Calculated properties

## orthorhombic LaLuSc₂O₆ (Imm2), Mg substitutional on Sc (Mg_Sc), 1 in 6
HSE06 hybrid DFT results
remark: doubtful: the run may have ended in a false, metastable or unconverged electronic or spin state
theoretical width of the largest electronic gap close to EF: 4.799 eV
theoretical energy of the lowest unoccupied state relative to the highest occupied state: 0.000 eV

## tetragonal AZTS (I-42m), Nb substitutional on Sn (Nb_Sn), 1 in 4
HSE06 hybrid DFT results
remark: doubtful
theoretical width of the largest electronic gap close to EF: 0.682 eV

## rhombohedral Ba₂BiTaO₆ (R-3), Mo substitutional on Bi (Mo_Bi), 1 in 4
HISS results
theoretical width of the largest electronic gap close to EF: 3.712 eV
theoretical energy of the lowest unoccupied state relative to the highest occupied state: 3.712 eV
M_tot per cell: 3 μ_B
largest atomic spin magnetic moment: 2.065 μ_B
observed: Ba2BiTaO6 (R-3): band gap 3.2 eV (film, 40 nm, optical absorption)

## rhombohedral AgBS₂ (R3c), K substitutional on Ag (K_Ag), 1 in 6
PBEsol+D3 results
theoretical width of the largest electronic gap close to EF: 1.867 eV
theoretical energy of the lowest unoccupied state relative to the highest occupied state: 1.867 eV